| crystal | symmetry | case | experimental value | method | remark | result |
|---|---|---|---|---|---|---|
| RhO2H | Pmn2_1 | - | - | r2SCAN | - | V/N 8.2 Å³/atom |
| VNaCs2I6 | C2/m | - | - | r2SCAN+rVV10 | - | V/N 40.6 Å³/atom |
| Tl4(SeO3)(SeO4) | Cm | - | - | r2SCAN+rVV10 | - | density ρ 7.14 g/cm^3; E_coh per atom 3.60 eV/atom |
| Fe11NaO16 | Cm | - | - | r2SCAN+U | - | V/N 11.0 Å³/atom |
| Os2MgO6 | P312 | - | - | r2SCAN | - | V/N 10.3 Å³/atom |
| FeBr2·2H2O | Cm | - | - | r2SCAN+U+rVV10 | - | magnetization M 0.00 μ_B/atom |
| TaTl3S4 | I-43m | - | band gap 2.7 eV (optical absorption edge), band gap 2.6 eV | HSEsol | - | calculated lowest direct bandgap 3.19 eV; calculated SOC-corrected band gap 2.59 eV; density ρ 6.89 g/cm^3; energy relative to competing phases -24 meV atom⁻¹ |
| KNi2Te2 | I4/mmm | no spin | - | r2SCAN+rVV10 | - | density ρ 5.86 g/cm^3; E_coh per atom 3.59 eV/atom; Fermi-level density of states 0.945 per eV per atom |
| AuSm3O6 | P-1 | - | - | r2SCAN | 4f moments left out | magnetization M 0.00 μ_B/atom |
| HfTlF5 | Cmcm | - | - | r2SCAN | - | magnetization M 0.00 μ_B/atom |
| BaN3Cl | P2_1/m | - | - | r2SCAN+rVV10 | - | V/N 19.0 Å³/atom |
| MoCoRa2O6 | Fm-3m | - | - | r2SCAN+U | - | V/N 13.9 Å³/atom |
| Nb2Zr3Si3 | P6_3/mcm | - | - | PBE | - | ΔEf -0.81 eV/atom |
| ordered Mg0.25Zn0.75Pt | P4/mmm | - | - | r2SCAN | - | magnetization M 0.00 μ_B/atom |
| Fe3Mn6Sb8 | C2 | - | - | r2SCAN | - | V/N 20.1 Å³/atom |
| TiOF2 | P4/mbm | - | - | AFQMC on the volume (against r2SCAN+rVV10) | - | volume correction ΔV/V from AFQMC 0.8 % |
| CsOH·2H2O | P4mm | compare: structure | CsH5O3 (Pca21): volume 11.31 Å³/atom (diffraction) | RPBE | - | V0 (RPBE) 13.92 Å³/atom; ΔEf (RPBE) -1.058 eV/atom |
| BiYLi2I6 | Pm | - | - | r2SCAN+D4 | - | density ρ 4.77 g/cm^3 |
| Pt2Lu (110) | Fd-3m | - | - | r2SCAN | - | γ_surf 1.56 J/m^2 |
| ScFeSbO6 | P-31c | - | - | PBE | - | maximum local magnetic moment 1.54 μB; magnetization 0.23 T; magnitude of the spin polarization at the Fermi level 100 %; magnetic energy difference ΔE = E_other − EFM (lowest-energy other order) 2 meV per magnetic atom |
| CrRbCl3 | C2/c | - | - | PBE | - | density ρ 2.85 g/cm^3; energy relative to competing phases 57 meV atom⁻¹; E_coh per atom 3.26 eV/atom |
| CrRb3O4 | P2_1/m | - | - | PBE | - | ΔEf -1.84 eV/atom |
| NbLuRa2O6 | Fm-3m | - | - | r2SCAN | - | V/N 15.2 Å³/atom |
| Ni2Cs4O5 | C2/m | - | - | r2SCAN | - | ΔEf -1.28 eV/atom |